DFT results

[DFT (PBEsol)] Si3CGe2 (space group P3m1), (11-20) surface, 7.3 Å film: mean distance to the closest neighbouring atom = 2.142 Å, distance between the top and bottom atomic planes of the slab = 6.840 Å, separation of the closest pair of atoms = 1.822 Å
[r2SCAN+D3(BJ)] Sn5ZnO6 (space group Pm): average spacing between neighboring layers = 4.776 Å
[MACE-MPA-0 (machine-learned potential)] MoTiN (space group I4₁md): bulk modulus K = 235 GPa
[optB88-vdW] diamond-cubic Ge (space group Fd-3m), (001) surface, 7.1 Å film, hydrogen-capped: conduction band minimum below the vacuum level = 3.63 eV
[DFT (PBEsol)] Al3NPSb (space group Cm), (010) surface, 5.4 Å film: ionization energy = 5.05 eV
[DFT (PBEsol)] wolframite-type TaInO₄, In_Ta×, 24 atoms/cell: average outward displacement of the defect's nearest neighbors = 0.135 Å, largest displacement magnitude among host-lattice atoms = 0.206 Å
[r2SCAN meta-GGA] hexagonal Laves phase Fe₂Sc, Mn_Fe (site 1 of 2), 12.5% Mn doping: mean density of states in a window of roughly ±0.4 eV centred on E_F = 0.741 states/eV per atom, spin polarization ratio near the Fermi energy = -8.65 %, net spin magnetic moment per cell = 11.68 μB, largest single-site spin moment (m_max) = 2.169 μB
[GLLB-SC] AlGa₂N₃ (space group P3m1): calculated smallest valence-to-conduction band gap at the same k-point = 3.551 eV [observed: AlGa2N3 (alloy, P63mc): band gap = 4.09 eV (film, photoluminescence peak)]
[DFT-LDA] CoNi2Si6 (space group Immm) (remark: doubtful: it includes the strain energy of another functional's geometry): heat of formation = -0.55 eV/atom
[DFT (PBEsol)] Ni₂HfSb (101̄0) surface (space group P6₃/mmc), film 7.2 angstroms in thickness: WF = 3.99 eV
[DFT (PBE)] In₂ScLa₃ (101̄0) surface (space group P3̄m1), film 14.4 angstroms in thickness: WF = 3.25 eV
[PW91] HgZnSeTe (space group R3m), In substituting for Hg, 1 in 7 (remark: doubtful: it includes the strain energy of another functional's geometry): substitution energy = -0.23 eV
[LAK] B₂CSe (space group R3m), ultrathin sheet, 1L nanosheet: calculated smallest valence-to-conduction band gap at the same k-point = 3.207 eV
[DFT (PBE)] rhombohedral Al₄C₃: unit-cell edge length a = 3.358 Å, cell parameter along the c axis = 25.15 Å [observed: a = 3.33, c = 24.94 Å (D71)]
[DFT-LDA] corundum-type Ga₂O₃ (0001) surface, film 9.1 angstroms in thickness: conduction band minimum below the vacuum level = 4.64 eV [observed: Ga2O3 (β): electron affinity = 4 eV (bulk)]
[DFT (PBEsol)] Ti (space group Fm-3m), (001) surface, 6.2 Å film (remark: doubtful: it includes the strain energy of another functional's geometry): specific surface energy = 1.80 J/m² [observed: Ti (phase not stated): mean surface energy = 1.7 J/m² (high temperature, printed temperature unit doubtful)]
[MACE-MPA-0 (machine-learned potential)] ordered Al₀.₂₅In₀.₇₅Sb₀.₂₅As₀.₇₅ (space group R3m): shear modulus (VRH average) = 21.84 GPa, Young's modulus (Voigt–Reuss–Hill average) = 57.50 GPa, frequency of the highest optical mode at Γ in the computed cell = 306.8 cm-1, mixing energy relative to AlIn₃As₄ and AlIn₃Sb₄ in the P4̄3m structure = 16.17 meV atom⁻¹, ν_H = 0.317, hardness (Vickers, empirical estimate) = 3.298 GPa
[DFT (PBEsol)] Co₂LiO₄ (space group Imma), Na_Li, 1/4 substitution: mean density of states in a window of roughly ±0.4 eV centred on E_F = 0.591 states/eV per atom, net spin magnetic moment per cell = 0.001 μB, largest single-site spin moment (m_max) = 2.324 μB
[RPBE] CoFe₄ (001) surface (space group C2/m), film 10.3 angstroms in thickness (remark: doubtful): WF = 4.48 eV
[DFT (PBEsol)] ordered BaZr₀.₅Ti₀.₅O₃ (space group Fm3̄m) (remark: doubtful: it includes the strain energy of another functional's geometry): mixing energy relative to BaZrO₃ and BaTiO₃ in the Pm3̄m structure = -3.441 meV atom⁻¹
[PBE+D3(BJ)] BiAsSe₂Te (space group R3m): average volume per atom = 26.6 Å3/atom
[DFT (PBE)] PtGe₂ (space group Pnnm): mean density of states in a window of roughly ±0.2 eV centred on E_F = 0.372 states/eV per atom
[vdW-DF-C09] ordered LuAl₀.₅Ga₀.₅B₄ (space group Amm2) (remark: doubtful: it includes the strain energy of another functional's geometry): mixing energy relative to LuAlB₄ and LuGaB₄ in the Cmmm structure = 1.772 meV atom⁻¹
[DFT (PBEsol)] ordered RbO₃I₀.₅Br₀.₅ (space group R3m), N_O (next to 1 I), 4.17% N doping: unit-cell edge length a = 6.256 Å, cell parameter along the c axis = 15.96 Å, avg. dopant–NN distance = 1.909 Å, change in cell volume per atom = 0.448 %
[DFT (PBEsol)] ordered MgTe₀.₇₅S₀.₂₅ (space group Pm3̄m): bulk modulus K = 55 GPa
[PET-OMAD-S (machine-learned potential)] Sn2SiGe3 (space group Imm2), (100) surface, 6.3 Å film, hydrogen-capped: surface energy referenced to the bulk and molecular H₂ = 0.325 J/m²
[DFT (PBE)] alpha-InCuSe₂ (110) surface, film 8.3 angstroms in thickness: mean distance to the closest neighbouring atom = 2.443 Å, distance between the top and bottom atomic planes of the slab = 6.712 Å, separation of the closest pair of atoms = 2.341 Å
[LAK] CdS, (110) film, about 10 Å thick: calculated smallest valence-to-conduction band gap at the same k-point = 2.254 eV
[PBE0@PBE] Li3PS4 (space group I-42m), (100) surface, 13.9 Å film: ionization energy = 6.82 eV
[WC] PbCdNa₂ (space group F4̄3m): mean density of states in a window of roughly ±0.2 eV centred on E_F = 0.175 states/eV per atom, average Fermi velocity = 7.487 10⁵ m/s
[HSE06@PBE] ordered Ga₀.₈Al₀.₂As (112̄0) surface (space group Cm), film 6.0 angstroms in thickness: calculated energy band gap = 0.88 eV [observed: Ga0.8Al0.2As (alloy, F-43m): band gap = 1.76 eV (film, low temperature, -400 mV bias, photocurrent onset)]
[LAK] ordered Cd₀.₅Hg₀.₅Te (space group R3m), In_Hg, 1/7 substitution (remark: doubtful: it includes the strain energy of another functional's geometry): substitution energy = -0.79 eV